First-principles data

Se2S7 (No. 5)
functional: HSE06
calculated band-gap energy: 3.0 eV

(010)-oriented PdRuTe4 surface (No. 14)
functional: r²SCAN+rVV10
E_vac − EF: 4.6 eV

Sc4SbSe2 (Cmcm)
functional: r2SCAN
density: 4.90 g/cc
E_compound − E_competing phases: 65 meV atom⁻¹
atomisation energy per atom: 4.76 eV atom⁻¹
DOS at EF: 0.61 per eV per atom

(111)-oriented FeIrAl2 surface (No. 225)
functional: r2SCAN
E_surf: 1.9 J/m^2

Rb2Sc2Te3S (No. 160)
functional: r²SCAN+rVV10
G: 23 GPa
elastic modulus (E): 58 GPa

ZnF2·H2O (No. 63)
functional: r2SCAN
formation energy from the elements: -1.8 eV atom⁻¹

CeSi (No. 141)
functional: r2SCAN
compression modulus: 64 GPa

Th2Ta4Al7 (No. 166)
functional: r2SCAN
density: 9.45 g/cc
E_compound − E_competing phases: 98 meV atom⁻¹
atomisation energy per atom: 5.60 eV atom⁻¹
DOS at EF: 0.56 per eV per atom

Rh4CdZnTe2 (I4/mmm)
functional: r2SCAN
G: 24 GPa
elastic modulus (E): 60 GPa

Ba2ZrNbO6 (No. 166)
functional: HSE06
calculated Eg^dir: 0.86 eV

(112)-oriented double perovskite Sr2MgTeO6 surface (No. 87)
functional: r2SCAN
E_surf: 1.4 J/m^2

CaC2 (No. 164)
functional: r²SCAN+rVV10
volume: 19 Å^3/atom
observed: CaC2 (P-1): volume = 16.32 Å³/atom (diffraction)

Be4Se3S (No. 156)
functional: HSE06
magnetic moment per atom: 0.0 μB per atom

UB2O6 (No. 15)
functional: r²SCAN+rVV10
volume: 12 Å^3/atom
observed: volume = 12.85 Å³/atom (diffraction)

Cs2CuBi (No. 63)
functional: PBEsol
G: 5 GPa
elastic modulus (E): 13 GPa

(001)-oriented Ti3WGe4Sb4 surface (No. 129)
functional: r2SCAN
E_vac − EF: 4.8 eV

(0001)-oriented NaNdSe2 surface (No. 166)
functional: r²SCAN+rVV10
E_surf: 0.6 J/m^2

Li2PbTeO6 (P312)
functional: r²SCAN+rVV10
density: 7.20 g/cc
E_compound − E_competing phases: 27 meV atom⁻¹
atomisation energy per atom: 4.08 eV atom⁻¹

K3CaHP2O8 (C2/m), (001) surface
functional: r2SCAN
ionization potential (IP): 5.0 eV

Zr6Ni16Ge7 (No. 225)
functional: r2SCAN
volume: 13 Å^3/atom

Sr2Ni3 (No. 166)
functional: r2SCAN
remark: the magnetic order is undecided
magnetic moment per atom: 0.1 μB per atom

NaLi3Mg4Sb4O16 (No. 5)
functional: r2SCAN
compression modulus: 109 GPa

MgAs2O6 (No. 162)
functional: r²SCAN+rVV10
G: 95 GPa
elastic modulus (E): 236 GPa

KCu9 (P-3)
functional: r²SCAN+rVV10
magnetic moment per atom: 0.0 μB per atom

cubic BaFeO3 (No. 221)
functional: r²SCAN+U
magnetic moment per atom: 0.8 μB per atom
observed: saturation moment per atom = 0.7 μB (cubic perovskite, powder, in a saturating field, magnetisation)

NaZr3O2N2 (No. 166)
functional: r2SCAN
volume: 12 Å^3/atom

Ta5NbIr4Pt2Al4Sb2 (No. 21), neutral vacant Pt site (Va_Pt)
functional: r2SCAN
ΔM_tot per vacancy: 0.00 μB

Bi3NbO8 (No. 2)
functional: HSE06
calculated band-gap energy: 2.1 eV

La3Cu3As4 (No. 220)
functional: r2SCAN
density: 7.14 g/cc
E_compound − E_competing phases: 106 meV atom⁻¹
atomisation energy per atom: 4.52 eV atom⁻¹

Er8WMo7O24 (P-1)
functional: r²SCAN+U
volume: 12 Å^3/atom

CdIn3GeN5 (No. 4)
functional: r2SCAN
density: 6.83 g/cc
E_compound − E_competing phases: 8 meV atom⁻¹
atomisation energy per atom: 3.71 eV atom⁻¹

(010)-oriented AcPt2As2 surface (No. 62)
functional: r2SCAN
E_vac − EF: 3.8 eV